* TiFeO3 (Amm2): hybrid DFT (HSE06) (remark: without LO-TO splitting) top zone-centre optical mode 679 1/cm [observed: TiFeO3 (ilmenite, R-3): highest zone-centre phonon 681.7 cm⁻¹ (300 K, Raman spectroscopy)]
* In5AlAs6 (P-31m): hybrid DFT (HSE06) electronic DOS in a window of about ±0.4 eV centered on the Fermi energy 0.330 states/eV per atom, ω_max(Γ) of the simulation cell 207.0 1/cm, mixing enthalpy with respect to P63/mmc AlAs and P63/mmc InAs 25.73 meV atom⁻¹
* Al4Y3Ge2 (P-62m): DFT (r2SCAN) electrical resistivity at 300 K 94 uOhm cm
* Mo4Cu (I4/m): PET-OMat-S (machine-learned potential) Hill-averaged shear modulus G_H 60.03 GPa, Hill Young's modulus E_H 164.6 GPa, C11 297.2 GPa, C12 151.8 GPa, C13 173.3 GPa, C33 321.5 GPa
* W4Cu (I4/mmm): EAM (force field) (remark: doubtful: it relaxed to a cell whose proportions differ from the given one's by over 8%) lowest zone-center optical phonon frequency (negative if imaginary) 104.0 1/cm
* HfZn6O8 (Fm-3m): SevenNet-l3i5 (machine-learned potential) B_0 139 GPa
* rock-salt HfC (Fm-3m), +1.5% uniaxial strain along [110], other dimensions held: DFT (r2SCAN) ⟨d_NN⟩ 2.320 angstrom, min. Hf–1NN distance 2.320 angstrom, largest Hf–ligand distance in the first coordination shell 2.338 angstrom
* Fe8Mo (I4/mmm), in the unit cell of MoCr8: DFT (PBEsol) (remark: doubtful; without LO-TO splitting) top zone-centre optical mode 308 1/cm
* PdNiIn (P4/nmm): DFT (PBEsol) (remark: without LO-TO splitting) top zone-centre optical mode 227 1/cm
* Ba2SrCa7Cd2 (I4mm): hybrid DFT (HSE06) atomic volume 43 A^3/atom
* VTi3Zr2O2 (Imm2), under uniaxial strain of -3.6% in the [010] direction: hybrid DFT (HSE06) electronic DOS in a window of about ±0.2 eV centered on the Fermi energy 0.419 states/eV per atom, energy relative to the unstrained structure 16.09 meV atom⁻¹, applied uniaxial stress (σ > 0 for tension) -10.16 GPa
* HgMoO4 (C2/c), +2.4% biaxial strain in the (100) plane, other dimensions held: DFT (r2SCAN) lowest zone-center optical phonon frequency (negative if imaginary) 58.66 1/cm, direction-averaged optical dielectric constant 4.791, long-wavelength refractive index n_∞ averaged over polarisation directions 2.189